Calculated properties

[DFT (PBEsol)] ZnWF6 (R-3) (remark: without LO-TO splitting): maximum zone-center phonon frequency (no LO-TO splitting) = 606 cm^-1
[DFT (LDA)] ZnSe, -3% uniaxial strain parallel to [001] (remark: without LO-TO splitting): maximum zone-center phonon frequency (no LO-TO splitting) = 222 cm^-1 [experiment: unstrained ZnSe (zincblende, F-43m): highest zone-centre phonon = 207 cm⁻¹ (Raman scattering)]
[r2SCAN+D3(BJ)-ATM] TiSi2C3 (P3m1) (remark: without LO-TO splitting): maximum zone-center phonon frequency (no LO-TO splitting) = 900 cm^-1
[DFT (r2SCAN)] hexagonal La2O3, -0.75% uniaxial strain parallel to [1-100] (remark: without LO-TO splitting): maximum zone-center phonon frequency (no LO-TO splitting) = 442 cm^-1 [experiment: unstrained La2O3 (P-3m1): highest zone-centre phonon = 408 cm⁻¹ (single crystal, Raman spectroscopy)]
[DFT (PBEsol)] CuPb2As3 (Cc), +1.5% (010) biaxial strain (remark: without LO-TO splitting): maximum zone-center phonon frequency (no LO-TO splitting) = 239 cm^-1
[PET-OMat-S (machine-learned potential)] Cr2Ir (Cmcm), +2.25% shear strain between [100] and [010] (remark: without LO-TO splitting): maximum zone-center phonon frequency (no LO-TO splitting) = 268 cm^-1
[AM05] L12 Ni3Al, +1.6% (001) biaxial strain (remark: without LO-TO splitting): maximum zone-center phonon frequency (no LO-TO splitting) = 347 cm^-1
[DFT (r2SCAN)] CdZn3SSe3 (P3m1) (remark: without LO-TO splitting): maximum zone-center phonon frequency (no LO-TO splitting) = 315 cm^-1
[DFT (PBEsol)] Mg3ZnO4 (Pm-3m) (remark: without LO-TO splitting): maximum zone-center phonon frequency (no LO-TO splitting) = 517 cm^-1
[DFT (PBEsol)] CaO (P63/mmc) (remark: without LO-TO splitting): maximum zone-center phonon frequency (no LO-TO splitting) = 522 cm^-1 [experiment: CaO (Fm-3m): highest zone-centre phonon = 311 cm⁻¹]
[DFT (r2SCAN)] BaPt4Cd (F-43m), -1% (001) biaxial strain (remark: without LO-TO splitting): maximum zone-center phonon frequency (no LO-TO splitting) = 201 cm^-1
[DFT (r2SCAN)] Cu2SnTe3 (Imm2), -0.8% biaxial strain in the (001) plane (remark: without LO-TO splitting): maximum zone-center phonon frequency (no LO-TO splitting) = 187 cm^-1